DFT results

HSE06@PBE gives the cubic GaP(110) surface (thickness t = 7.7 Å) a VBM depth below vacuum of 5.80 eV. In the lab, it shows an ionisation energy of 6.01 eV ((110) face).
HSE06@PBE predicts that the zinc-blende InP(110) surface (thickness t = 16.6 Å) has a VBM depth below vacuum of 5.56 eV. In the lab, it shows an ionisation energy of 5.85 eV ((110) face, photoemission).